Calculated properties

Q: What does HSE06+D3(BJ) give for PtTe2 (P-3m1)?
A: The calculated energy band gap is 0.00 eV.
In experiments on PtTe2 (layered 1T, P-3m1), the band gap is 0.5 eV (monolayer, scanning tunneling spectroscopy).

Q: What does LDA give for HgCdS$_2$ (P3m1)?
A: The volume is 24.2 Å^3/atom.

Task: estimate the HSE06+D3(BJ) result for W4S5Se3 (P3m1).
Answer: wavenumber of the lowest-lying optical phonon at the Brillouin zone centre (negative if imaginary) 22.92 cm⁻¹

Q: What does PBEsol give for CaAlGaSe$_4$ (Ama2)?
A: The wavenumber of the lowest-lying optical phonon at the Brillouin zone centre (negative if imaginary) is 44.45 cm⁻¹, the one-third of the trace of the high-frequency dielectric tensor is 6.859 and the directionally averaged long-wavelength refractive index is 2.619.

Q: What does DD-r2SCANH give for MgHgO$_2$ (C2/c)?
A: The calculated energy band gap is 4.13 eV.

Task: estimate the HSEsol result for Li$_2$HF (C2/m).
Answer: calculated energy band gap 6.13 eV

Task: estimate the PET-OMAD-S (machine-learned potential) result for Al$_2$BiSbO$_8$ (Cmmm).
Answer: shear modulus (VRH average) 105.9 GPa, modulus of elasticity (Hill average) 268.6 GPa, ν$_{VRH}$ 0.268, longitudinal wave velocity of the polycrystalline aggregate 7.118 km s⁻¹, polycrystalline shear wave velocity 4.006 km s⁻¹ and Debye temperature from elastic constants 601.2 K

Q: What does PET-OMat-S (machine-learned potential) give for Sc4PtAg3 (P4/mmm)?
A: The wavenumber of the lowest-lying optical phonon at the Brillouin zone centre (negative if imaginary) is 51.11 cm⁻¹.

Task: estimate the r²SCAN result for Mg$_3$GeSe$_4$ (I-42m).
Answer: volumetric mass density 3.471 g/cm^3, mean distance to the closest neighbouring atom 2.596 Å, cell parameter a 6.046 Å, unit-cell parameter c 12.08 Å and average of the 4 shortest interatomic distances from the Ge site 2.730 Å

Q: What does r²SCAN give for nickel oxide (R-3m) (-2% uniaxial strain along [1-100])?
A: The volume is 9.0 Å^3/atom.
Experimentally, unstrained NiO (Fm-3m) has a volume of 9.08 Å³/atom (diffraction).

Task: estimate the rSCAN result for Al$_2$Se$_2$Te (I4$_1$md).
Answer: formation energy from the elements -0.89 eV/atom

Q: What does r2SCAN+rVV10 give for Ca$_2$TeBr$_2$ (C2/m)?
A: The volume is 32.3 Å^3/atom.

Task: estimate the r2SCAN+rVV10 result for VNi$_2$ (Cmcm).
Answer: volume 11.1 Å^3/atom
Experiment gives VNi2 (Immm) a volume of 11.57 Å³/atom (diffraction).

Q: What does r²SCAN give for W$_2$Cr$_3$Mo (Amm2)?
A: The volumetric mass density is 12.53 g/cm^3, the mean distance to the closest neighbouring atom is 2.581 Å, the cell parameter a is 4.258 Å, the lattice constant b is 4.267 Å, the unit-cell parameter c is 9.043 Å and the average distance between Cr and its 14 nearest neighbours is 2.779 Å.

Task: estimate the RS-DDH result for barium metaniobate (C2/m).
Answer: calculated energy band gap 5.75 eV
As measured, BaNb2O6 (C2221) has a band gap of 3.77 eV (powder, diffuse reflectance).

Task: estimate the HSE06 result for Co$_3$Cu (P4/mmm) (remark: doubtful: the run may have ended in a false, metastable or unconverged electronic or spin state).
Answer: magnetization M 1.45 μB per atom